Simulation summary

Within BEEF-vdW, La3CuGeSe7 [P63] is found to have a cell parameter a of 10.847 Å and a cell length c of 6.273 Å. Measurements on La3CuGeSe7 (P63) find a = 10.725 Å (hexagonal).
Within HSE06+D3, filled skutterudite Ru4PrP12 is found to have a cell parameter a of 7.937 Å. As measured, Ru4PrP12 (Im-3) has a = 8.042 Å (filled skutterudite, 300 K, synchrotron diffraction).
La5Ge3 [P63/mcm] was studied in DFT-PBEsol, where its cell parameter a equals 8.930 Å and its cell length c equals 6.749 Å. Experimentally, La5Ge3 (P63/mcm) has a = 8.96, c = 6.8 Å (hexagonal).
monoclinic SmPO4 was studied in r2SCAN+D4, where its cell parameter a equals 6.334 Å, its unit-cell edge length b equals 6.878 Å, its cell length c equals 8.030 Å and its β angle equals 126.17 deg. Experimentally, it has b = 6.888 Å (diffraction, on the paper's own axes).
CaB3O3(OH)5·4H2O [P21/c, No. 14] was studied in r2SCAN+rVV10, where its cell parameter a equals 8.249 Å, its unit-cell edge length b equals 11.903 Å, its cell length c equals 10.501 Å and its β angle equals 114.46 deg.
Re2P [Pnma, No. 62] was studied in rev-vdW-DF2, where its cell parameter a equals 5.553 Å, its unit-cell edge length b equals 2.948 Å and its cell length c equals 10.081 Å. In experiments on Re2P (Pnma), a = 5.54, b = 2.939, c = 10.04 Å (diffraction, on the paper's own axes).
Within r2SCANh, Ag2Lu [I4/mmm, No. 139] is found to have a cell parameter a of 3.627 Å and a cell length c of 9.160 Å. When Ag2Lu (I4/mmm) is measured, a = 3.628, c = 9.113 Å (MoSi2 type).
Within DFT-PBE, IrO2 [P42/mnm] is found to have a cell parameter a of 4.531 Å and a cell length c of 3.180 Å. When it is measured, a = 4.49, c = 3.14 Å (rutile).
TiNiSb [F-43m] was studied in DFT-r2SCAN, where its cell parameter a equals 5.921 Å. In the lab, it shows a = 5.878 Å (diffraction).
HgSO4 [Pmn21, No. 31] was studied in DFT (LDA), where its cell parameter a equals 6.525 Å, its unit-cell edge length b equals 4.704 Å and its cell length c equals 4.760 Å. Experiment gives it a = 6.581, b = 4.785, c = 4.821 Å (diffraction, on the paper's own axes).
cubic SiAs2 was studied in r2SCANh, where its cell parameter a equals 6.031 Å. Measurements on SiAs2 (Pa-3) find a = 6.023 Å (diffraction).
Ru2Si3 [Pbcn] was studied in LAK, where its cell parameter a equals 11.135 Å, its unit-cell edge length b equals 8.982 Å and its cell length c equals 5.563 Å. As measured, it has a = 10.991, b = 8.905, c = 5.495 Å (diffraction, on the paper's own axes).
Within vdW-DF-cx, rock-salt CaTe is found to have a cell parameter a of 6.317 Å. Experimentally, it has a = 6.34 Å (rock-salt, 298 K).
Au2Zr [I4/mmm, No. 139] was studied in optB88-vdW, where its cell parameter a equals 3.596 Å and its cell length c equals 8.833 Å. In the lab, it shows a = 3.544, c = 8.732 Å (MoSi2 type).
Within r2SCANh, rock-salt AgBr is found to have a cell parameter a of 5.792 Å. In experiments on AgBr (Fm-3m), a = 5.76 Å.
LiF was studied in DFT-PBE, where its cell parameter a equals 4.068 Å. In the lab, it shows a = 4.026 Å.